DFT results

With HSE06@PBE, we obtain for GeF2 (space group P212121) a calculated electronic band gap of 5.16 eV. With PBEsol, we obtain for scandium aluminum nitride (Sc3Al5N8) (space group No. 8) (at the lattice parameters of Ga3Al5N8) an electron effective mass m* of 1.00 m0. With PBEsol, we obtain for SbNbO4 (space group No. 65) (under 8 GPa) (remark: without LO-TO splitting) an ω_max(Γ) of 689 cm-1. With HSE06@PBE, we obtain for Ga2SeS (space group P63mc) (+1% uniaxial strain along [1-100]) a calculated minimum direct energy gap of 1.891 eV. Calculations on Tl3FeF6 (space group Fm-3m) with r²SCAN yield a total magnetic moment per atom of 0.00 Bohr magnetons per atom. With r²SCAN+D3(BJ), we obtain for CuSb2GaTe5 (space group No. 156) a density of states within about 0.2 eV of the Fermi energy of 0.241 states/eV per atom. With PBEsol, we obtain for GeSi5N8 (space group Pm) (-3% biaxial strain in the (001) plane) (remark: doubtful) a directionally averaged hole effective mass (harmonic mean) of 1.477 m0. Calculations on indium gallium aluminum nitride (In2GaAlN4) (space group No. 156) ((0001)-plane biaxial strain: -1.6%) with PBEsol yield a calculated electronic band gap of 0.39 eV. Calculations on lead indium oxide (Pb3In2O6) (space group No. 139) with HSE06 yield a calculated electronic band gap of 2.21 eV. Calculations on Pb2TiRuO6 (space group P4/mmm) with MACE-MPA-0 (machine-learned potential) yield a bulk modulus B of 177 GPa. With r²SCAN, we obtain for calcium silver arsenide (CaAgAs) (space group No. 194) (+2% uniaxial strain parallel to [11-20]) a calculated electronic band gap of 0.00 eV. Calculations on CuIO3 (space group No. 173) with PBE yield a calculated minimum direct energy gap of 1.026 eV. With PBEsol, we obtain for CuSn3 (space group C2/m) (at 4 GPa) a cell parameter a of 6.704 Å, a b lattice parameter of 3.181 Å, a cell parameter along the c axis of 8.140 Å, a crystal density of 8.112 g/cm³, an avg. NN distance rNN of 2.739 Å and a minimum distance from Cu to its nearest neighbors of 2.646 Å. With PBEsol, we obtain for a sheet of BiSbSe3 an ionization energy of 5.57 eV. Calculations on Ni6CdAlC2 (space group P4/mmm) with MACE-MPA-0 (machine-learned potential) yield a bulk modulus B of 179 GPa. Calculations on SnSi4C5 (space group P3m1) (+1.5% uniaxial strain along [11-20]) with PBEsol yield a cell parameter a of 3.179 Å, a cell parameter along the c axis of 13.05 Å, a crystal density of 4.196 g/cm³, an avg. NN distance rNN of 1.904 Å, a minimum distance from C to its nearest neighbors of 1.846 Å and a d_max from C to its first coordination shell of 2.055 Å. With PBEsol, we obtain for zirconium vanadium ruthenium silicide (Zr2VRu3Si3) (space group No. 38) (+3% uniaxial strain parallel to [001]) (remark: doubtful) a largest local magnetic moment (spin contribution) of 0.003 μ_B. Calculations on fluorite-type platinum dialuminide (space group No. 225) with revPBE yield a volume of 17.8 Å3/atom. In experiments on it, the volume is 17.20 Å³/atom (diffraction). Calculations on Hf6CN3 (space group No. 6) with PET-OMAD-S (machine-learned potential) yield an E_form of -1.45 eV per atom. Calculations on LuScMn4O8 (space group C2/m) with r²SCAN (remark: not the ground state) yield a total magnetic moment per atom of 1.29 Bohr magnetons per atom. With r²SCAN, we obtain for cesium palladium arsenide (Cs2PdAs2) (space group No. 63) (remark: without LO-TO splitting) an ω_max(Γ) of 289 cm-1. With PBEsol, we obtain for titanium aluminum oxide (TiAlO3) (space group No. 161) (+1% uniaxial strain parallel to [1-100]) a strain averaged over the two transverse directions of -0.338 %. With PBE, we obtain for Rb2FBr (space group P4/mbm) (at 4 GPa) a cell parameter a of 7.528 Å, a cell parameter along the c axis of 3.763 Å, a crystal density of 4.202 g/cm³, an avg. NN distance rNN of 2.852 Å, a minimum distance from F to its nearest neighbors of 2.689 Å and a d_max from F to its first coordination shell of 2.689 Å. With RPBE, we obtain for α-cristobalite silicon dioxide a calculated electronic band gap of 5.77 eV. In experiments on SiO2 (phase not stated), the band gap is 9.0 eV (300 K).